Calculated properties

La2MnAuN (#123), V_La^{0}, 30-atom cell, μi = μi(pure element)
functional: GGA-PBEsol
remark: doubtful
formation energy E_f: 2.86 eV

alpha-AlF3, O_F, 1/24 substitution
functional: GGA-PBEsol
calculated largest energy gap near the Fermi level: 5.663 eV
calculated occupied-unoccupied gap: 0.677 eV
measured: undoped AlF3 (R-3c): band gap 11.0 eV (approximate value)

V3Se4 (#12)
functional: GGA-PBEsol
remark: not the ground state
V/N: 17.1 Å3/atom
measured: volume 18.24 Å³/atom (diffraction)

Ag2GaAl6 (1 0 0) surface (#12), 4.2 Å thin film
functional: r2SCAN meta-GGA
surface energy σ: 1.05 J m⁻²

Ta2GaC MAX phase, S_C, 1/8 substitution
functional: r2SCAN meta-GGA
density of states within about 0.4 eV of the Fermi energy: 0.387 states/eV per atom

Ta3Cu2 (#139), V_Ta^{0} (14-fold site), 25-atom simulation cell
functional: r2SCAN+SOC
density of states within about 0.4 eV of the Fermi energy: 0.576 states/eV per atom

Heusler MnCo2Si, Ti_Co, 1/16 substitution
functional: r2SCAN meta-GGA
energy of substitution: 1.04 eV

ordered Ta0.0625Nb0.9375 (#65), V_Nb^{0} (site 4 of 7), 32-atom simulation cell
functional: r2SCAN+SOC
density of states within about 0.4 eV of the Fermi energy: 1.319 states/eV per atom

Sc3CoRh2Pt6 (C2/m)
functional: GGA-PBEsol
net magnetic moment μ: 0.15 Bohr magnetons per atom

InAl2N2As (Cm), P substituting for N (site 1 of 4), 1 in 12
functional: GGA-PBEsol
density of states within about 0.4 eV of the Fermi energy: 0.057 states/eV per atom

Hf3Si2 (#127), Ru_Hf (4-fold site), 1/24 substitution
functional: r2SCAN meta-GGA
a: 6.925 angstrom
c-axis length: 3.689 angstrom
average distance from the dopant site to its 4 nearest neighbors: 2.668 angstrom
lattice volume change on a per-atom basis: -1.379 %

ZrSn3S5Te3 (#156), I_S (site 1 of 5), 1/15 substitution
functional: rVV10
energy of substitution: -0.12 eV

CsAuTe (0 0 1) surface (#51), 7.3 Å thin film
functional: HSE03+SOC
remark: doubtful: it includes the strain energy of another functional's geometry
surface energy σ: 0.07 J m⁻²

NbRu3Ge2 (1 1 0) surface (#123), 8.5 Å thin film
functional: HSE06 hybrid DFT
calculated Eg: 0.00 eV

TiCoPtGa, (100) film, about 10 Å thick
functional: BEEF-vdW
density of states within about 0.2 eV of the Fermi energy: 0.716 states/eV per atom

monoclinic FeAsO4 (#14), Ni_Fe, 1/8 substitution
functional: GGA-PBEsol
remark: not the ground state
energy of substitution: 1.93 eV

Ta8RuAlC6 (#187), Sc_Ta (site 2 of 4), with 12.5% scandium
functional: r2SCAN-L
density of states within about 0.4 eV of the Fermi energy: 0.375 states/eV per atom

YSc4 (#139)
functional: r2SCAN meta-GGA
V/N: 26.6 Å3/atom

Ta2VO6 (#162)
functional: GGA-PBEsol
V/N: 11.2 Å3/atom
measured: Ta2VO6 (P42/mnm): volume 11.05 Å³/atom (diffraction)

alpha-TeO2, Ir_Te, 1/8 substitution
functional: r2SCAN+rVV10
M_tot per cell: 1 μB
largest on-site spin moment: 0.529 μB

Mg3Y3CuGe2 (10-10) surface (#189), 6.2 Å thin film
functional: HSE06 hybrid DFT
calculated Eg: 0.00 eV

PbZnSeTe (P3m1), sheet, 1 layer
functional: SOGGA
average electron effective mass: 0.18 m_e

Zr3Ti2Ag (1 1 0) surface (#123), 6.5 Å thin film
functional: r2SCAN+SOC
workfunction: 3.84 eV

Ba2SrS3, (100) slab, slab thickness ca. 11 Å, Miller indices {110} in the underlying cubic lattice, Ra substitution at the outermost Ba positions
functional: GGA-PBEsol
average distance from each atom to its closest neighbor: 2.992 angstrom
height difference Δz between the highest and lowest atoms: 8.859 angstrom
substituent–host nearest-neighbor distance in the film: 3.090 angstrom